Simulation summary

We ran WC on intermetallic MnPt6In [P4/mmm, #123] ([110]–[001] shear strain: +1.8%) and found that its net magnetic moment μ is 0.51 μ_B/atom.

We ran PBEsol+D3(BJ) on Ga8Se5S3 [P3m1] (+2% biaxial strain in the (0001) plane, other dimensions held) and found that its strain energy E_s is 6.738 meV atom⁻¹ and its direction-averaged in-plane stress σ_ip (positive for tension) is 2.534 GPa.

When MgBe3SeTe3 [Amm2, #38] is calculated with HSE06, the calculated bandgap is 2.25 eV.

When scandium tin antimonide (Sc2SnSb) [Cmcm, #63] is calculated with r²SCAN-L, the mean density of states in a window of roughly ±0.2 eV centred on E_F is 0.400 states/eV per atom.

We ran PBEsol on ZnSnO3 [R32] and found that its volume is 11.4 Å³/atom.

We ran PBEsol on HfZr2Ti2O10 [R3m] (at 15 GPa) and found that its volume is 9.6 Å³/atom.

We ran LDA on barium nickel oxide (Ba3Ni2O6) [I4/mmm, #139] and found that its net magnetic moment μ is 0.09 μ_B/atom.

When Si2BiO3 [Cmcm, #63] is calculated with r²SCAN+rVV10, the mean density of states in a window of roughly ±0.4 eV centred on E_F is 0.236 states/eV per atom.

When C3H20N4S10 [Fmm2, #42] (at 0.5 gigapascals) is calculated with MACE-MPA-0+D3(BJ) (machine-learned potential) (remark: without LO-TO splitting), the ω_max(Γ) is 3124 cm^-1.

When Cu2AgInTiSe4 [P-42m] is calculated with r2SCAN, the conduction-band effective mass is 0.79 m0.

When CaPbSeS [P4mm, #99] is calculated with LDA, the hole effective mass m_h* harmonically averaged over directions is 0.089 m0.

We ran SevenNet-0 (machine-learned potential) on hafnium zirconium nitride (HfZr5N6) [P-62m, #189] and found that its minimum optical phonon frequency ω_min at the Γ point (imaginary modes negative) is 93.02 cm^-1.

We ran PBEsol on lithium silver chloride (Li2AgCl) [Cmcm, #63] (remark: without LO-TO splitting) and found that its ω_max(Γ) is 361 cm^-1.

When CoPtGeSi [Pmc21, #26] is calculated with r2SCAN, the a-axis length is 3.455 Å, the b lattice parameter is 5.992 Å, the unit-cell parameter c is 5.344 Å, the density is 10.65 g cm⁻³, the average nearest-neighbour interatomic distance is 2.348 Å and the minimum first-shell coordination distance d_min of Co is 2.313 Å.

We ran LDA on mercury manganese telluride (HgMnTe2) [P3m1, #156] (in the unit cell of HgZnTe2) and found that its mean density of states in a window of roughly ±0.2 eV centred on E_F is 0.456 states/eV per atom, its average band velocity magnitude at E_F is 2.547 10⁵ m/s, its degree of spin polarisation around E_F is -47.49 % and its largest single-site spin moment (m_max) is 3.858 Bohr magnetons.

We ran LDA on scandium iron tin germanide (Sc2FeSn4Ge2) [I4/mmm, #139] (remark: doubtful: it includes the strain energy of another functional's geometry) and found that its formation enthalpy is -0.25 eV atom⁻¹.

We ran PET-OMat-S (machine-learned potential) on intermetallic PdCu3Au3In5 [P3m1, #156] and found that its volume is 20.4 Å³/atom.

When C3H6O [P21/c] is calculated with rVV10, the volume is 8.1 Å³/atom. In experiments on C3H6O (P21/c), the volume is 8.06 Å³/atom (293 K, diffraction).

We ran LDA on strontium calcium hafnium oxide (Sr2CaHf3O9) [Pm, #6] and found that its conduction-band effective mass is 0.67 m0.

When LuPo [P63/mmc] is calculated with HSE06, the compression modulus is 54 GPa.

When palladium aluminum antimonide (Pd6AlSb) [Cmmm, #65] is calculated with PET-OMAD-S (machine-learned potential), the volume is 15.0 Å³/atom.

When intermetallic Au2Pb3 [P63/mmc, #194] is calculated with PBEsol, the minimum optical phonon frequency ω_min at the Γ point (imaginary modes negative) is 23.27 cm^-1.

When Y4GeBiSe2 [Imma, #74] (at 1.5 gigapascals) is calculated with r2SCAN, the mean density of states in a window of roughly ±0.4 eV centred on E_F is 0.264 states/eV per atom.

When uranium monobismuthide (UBi) [Pm-3m, #221] is calculated with r2SCAN, the compression modulus is 69 GPa.